Simulation summary

| crystal | symmetry | experiment | method | volume per atom [A^3/atom] |
|---|---|---|---|---|
| BaCaZr2O6 | I-42m | - | rigid-ion Morse (force field) | 14.0 |
| zincblende indium arsenide | - | volume 27.79 Å³/atom (diffraction) | DFT-PBEsol | 28.1 |
| γ-indium monoselenide | R3m | - | PBE+D4 | 29.4 |
| SrZn2Cu3 | P6/mmm | - | DFT (r2SCAN) | 16.6 |